DFT results

| Compound | Symmetry | System | Functional | Remark | Result | lab value |
|---|---|---|---|---|---|---|
| ScBiS₃ | P1̄, no. 2 | P1̄ ordered phase, 58% dissimilar pairs | PBEsol | - | ΔEf -1.14 eV/atom | - |
| Pt2Pb5 | R-3m | - | MACE-MPA-0 (machine-learned potential) | - | GH 12.91 GPa; polycrystalline Young's modulus (Hill) 35.68 GPa; C11 69.94 GPa; C12 37.85 GPa; C13 45.91 GPa; C33 54.56 GPa | - |
| LiCdInSe₃ | Cm, no. 8 | biaxially strained by +3% in the (010) plane | r²SCAN | - | volume 28.2 Å³/atom | - |
| C₁₆H₂₄Br₄CuN₂ | C2, no. 5 | fixed C₁₆H₂₄Cl₄CuN₂ cell | r²SCAN | - | calculated band gap Eg 0.96 eV | - |
| MnNi₅Fe₂ | I4/mmm, no. 139 | biaxially strained by -1% in the (001) plane | r²SCAN | - | calculated band gap Eg 0.00 eV | - |
| MgSc₂SiSe₆ | R3̄, no. 148 | - | SevenNet-0 (machine-learned potential) | - | GH 18.78 GPa; polycrystalline Young's modulus (Hill) 49.79 GPa; C11 68.67 GPa; C12 32.83 GPa; C13 33.66 GPa; C33 94.64 GPa | - |
| Cd2Mg5S4Se3 | R3m | - | PET-MAD-S 1.6+D3(BJ) (machine-learned potential) | - | volume 24.5 Å³/atom | - |
| B1 YSe | - | - | r²SCAN | - | volume 23.9 Å³/atom | volume = 23.76 Å³/atom (diffraction) |
| SnS2 | R-3m | -1.2% uniaxial strain along [1-100] | LDA | - | volume 22.3 Å³/atom | - |
| TiZrO₄ | C2/m, no. 12 | +3% axial strain along [001] at fixed cross-section | v2-sregTM | - | calculated lowest direct band-gap energy E_dir 3.518 eV | unstrained TiZrO4 (alloy, Pbcn): band gap = 3.65 eV (diffuse reflectance at room temperature) |
| Cs₂CrClBr₅ | I4mm, no. 107 | (001) biaxial strain, ε∥ = +2.4%, ε⊥ = 0 | SOGGA | - | magnetic moment per atom 0.23 Bohr magnetons per atom | - |
| Ba₂CoWO₆ | Fm3̄m, no. 225 | - | PBEsol | - | bulk modulus B0 149 GPa | - |
| Ni2AgSn6 | C2/m | +0.75% biaxial strain in the (001) plane | r²SCAN | - | a-axis lattice constant 13.04 Å; lattice parameter b 4.220 Å; cell length c 9.137 Å; density ρ 7.946 g/cm³; average nearest-neighbour interatomic distance 2.659 Å; minimum first-shell coordination distance d_min of Ni 2.598 Å | - |
| β-TeO₃ | - | under +6.75% shear between [11̄00] and [112̄0] | TPSSh | - | calculated lowest direct band-gap energy E_dir 2.420 eV | - |
| Nb₄InGaC₂ | P6̄m2, no. 187 | biaxially strained by -2.4% in the (0001) plane | BLYP | - | DOS within ~0.2 eV of EF 0.451 states/eV per atom | - |
| CdSnO2 | I-42d | - | r²SCAN | - | density ρ 6.139 g/cm³; average nearest-neighbour interatomic distance 2.249 Å; a-axis lattice constant 5.161 Å; cell length c 10.69 Å; mean distance d_avg of the 4 nearest atoms from the Sn site 2.287 Å | - |
| TiNi4Au | F-43m | at 10 GPa | PBEsol | - | volume 11.6 Å³/atom | - |
| Sr₂HgGe | Fm3̄m, no. 225 | - | r²SCAN | - | a-axis lattice constant 7.811 Å; density ρ 6.251 g/cm³; average nearest-neighbour interatomic distance 3.382 Å | - |
| TiIrO4 | I41md | - | r²SCAN | - | DOS within ~0.4 eV of EF 0.411 states/eV per atom | - |
| Ti₂InN | R3m, no. 160 | - | SG4 | - | ΔEf -1.17 eV/atom | - |
| zeta phase FeZn₁₃ | - | - | vdW-DF-cx | - | DOS within ~0.4 eV of EF 0.285 states/eV per atom | - |
| Ag₂ScAlSTe₃ | P1, no. 1 | - | HSE06 | - | electron effective mass 0.71 m₀ | - |
| TiCuAgF₈ | P3m1, no. 156 | at 12 GPa | BEEF-vdW | - | calculated band gap Eg 0.00 eV | - |
| TaPd₂Cu | P4/mmm, no. 123 | fixed TaAu₂Cu cell | M06-SX | - | calculated band gap Eg 0.00 eV | - |
| Co₃Pt₃Cu | Cm, no. 8 | - | HSEsol | - | calculated band gap Eg 0.00 eV | - |
| KBiSTe | R3m, no. 160 | - | RPA@r2SCAN | doubtful: it includes the strain energy of another functional's geometry | ΔEf -0.82 eV/atom | - |
| Rh₂Co | C2/m, no. 12 | - | PBEsol | - | DOS within ~0.2 eV of EF 1.402 states/eV per atom; electron spin polarization in an energy window around EF 11.53 %; maximum site-projected spin moment 1.855 μB | - |
| Li₂TlGaSe₄ | Ama2, no. 40 | - | r²SCAN | doubtful: it includes the strain energy of another functional's geometry | ΔEf -0.87 eV/atom | - |
| BaAl2O4 | P6322 | +2.4% uniaxial strain along [0001], other dimensions held | HSE06+BSE | - | n(589 nm) with excitonic effects 1.790 | unstrained BaAl2O4 (P63): refractive index = 1.683 (at 589 nm) |
| Sb₂Se₂Te | R3̄m, no. 166 | - | rSCAN | - | calculated lowest direct band-gap energy E_dir 0.647 eV | - |
| MgAgGaSe₃ | Cm, no. 8 | - | PBEsol | - | θD from elastic constants 201.5 K | - |
| GaAl₂C | R3̄m, no. 166 | - | vdW-DF3-opt2 | - | DOS within ~0.2 eV of EF 0.122 states/eV per atom | - |